{"compound": "B1 C1 Ta1 Zr1", "space_group": "Cmcm", "method": "DFT-r2SCAN", "compression modulus [GPa]": 257}
{"compound": "O3 Pd1 Sr2", "space_group": "Pmm2", "method": "r2SCAN+rVV10", "compression modulus [GPa]": 109}
{"compound": "Ga2 Ni2 Pt7 Zn7", "space_group": "Cmmm", "method": "DFT-r2SCAN", "compression modulus [GPa]": 191}
{"compound": "Mg6HgIn", "space_group": "P-6m2", "method": "DFT-r2SCAN", "compression modulus [GPa]": 47}
{"compound": "RbKCu2Te2", "space_group": "P2/m", "method": "DFT-r2SCAN", "compression modulus [GPa]": 22}
{"compound": "B3 C1 Sc2", "space_group": "P6/mmm", "method": "DFT-PBEsol", "compression modulus [GPa]": 219}
{"compound": "Pt5Cd2AlSi7", "space_group": "Cmm2", "method": "DFT-r2SCAN", "compression modulus [GPa]": 146}
{"compound": "Ac2 Cu1 O4", "space_group": "I4/mmm", "method": "DFT-r2SCAN", "compression modulus [GPa]": 152}
{"compound": "BeSc2Te4", "space_group": "Pnma", "method": "r2SCAN+rVV10", "compression modulus [GPa]": 50}
{"compound": "Ba1 O6 Sr1 Te1 Zn1", "space_group": "P42/nnm", "method": "r2SCAN+rVV10", "compression modulus [GPa]": 142}
{"compound": "Ir3 La1 Ni2", "space_group": "P6/mmm", "method": "DFT-PBEsol", "compression modulus [GPa]": 222}
{"compound": "La1 Pt4", "space_group": "P6/mmm", "method": "DFT-r2SCAN", "compression modulus [GPa]": 168}
{"compound": "Ge4 Se3 Te1", "space_group": "P63mc", "method": "r2SCAN+rVV10", "compression modulus [GPa]": 31, "lab value": "Ge4 Se3 Te1 (alloy, P63mc): bulk modulus = 20 GPa (synchrotron powder XRD in a diamond anvil cell)"}
{"compound": "Ge1 P3 Rb1 Si1 Sn1", "space_group": "Pnma", "method": "r2SCAN+rVV10", "compression modulus [GPa]": 22}
{"compound": "Na12Nb4O15(O2)", "space_group": "P1", "method": "DFT-r2SCAN", "compression modulus [GPa]": 62}
{"compound": "BAs", "space_group": "P42/mnm", "method": "DFT-r2SCAN", "compression modulus [GPa]": 129, "lab value": "BAs (cubic, F-43m): bulk modulus = 148 GPa"}
{"compound": "B6 Ni9 Sr2", "space_group": "R-3c", "method": "DFT-r2SCAN", "compression modulus [GPa]": 161}
{"compound": "N3 O1 Zr4", "space_group": "Pm-3m", "method": "DFT-r2SCAN", "compression modulus [GPa]": 254}
{"compound": "Ba4 H1 Nb9 O16", "space_group": "P4/nmm", "method": "DFT-r2SCAN", "compression modulus [GPa]": 179}
{"compound": "I1 Mo1 Nb1 Te3", "space_group": "C2/m", "method": "r2SCAN+rVV10", "compression modulus [GPa]": 36}
{"compound": "O4 V3", "space_group": "I41md", "method": "r2SCAN+U", "compression modulus [GPa]": 197}
{"compound": "O7 Sn1 V2", "space_group": "Pa-3", "method": "r2SCAN+U+rVV10", "compression modulus [GPa]": 57}
{"compound": "CrB-type YSi", "method": "DFT-PBEsol", "compression modulus [GPa]": 96}
{"compound": "As2 O9 Zn4", "space_group": "P21/c", "method": "DFT-r2SCAN", "compression modulus [GPa]": 107}
{"compound": "Pd8 Se1 Zn2", "space_group": "P4/mmm", "method": "DFT-r2SCAN", "compression modulus [GPa]": 158}
{"compound": "K2SnO2", "space_group": "P212121", "method": "DFT-r2SCAN", "compression modulus [GPa]": 25}
{"compound": "Si5As6O25", "space_group": "P1", "method": "DFT-r2SCAN", "compression modulus [GPa]": 75}
{"compound": "Au1 Pd12 Sb3", "space_group": "P4/mmm", "method": "DFT-r2SCAN", "compression modulus [GPa]": 161}
{"compound": "In1 La1 S3 Se1 Sr1", "space_group": "Pnma", "method": "r2SCAN+rVV10", "compression modulus [GPa]": 64}
{"compound": "Ca4Al2Sb2Se3", "space_group": "P-3m1", "method": "DFT-r2SCAN", "compression modulus [GPa]": 51}
{"compound": "Be8 Cu1 In1 S16 Zn6", "space_group": "R3m", "method": "DFT-r2SCAN", "compression modulus [GPa]": 84}
{"compound": "H1 O2 Y1", "space_group": "P21/m", "method": "DFT-r2SCAN", "compression modulus [GPa]": 116}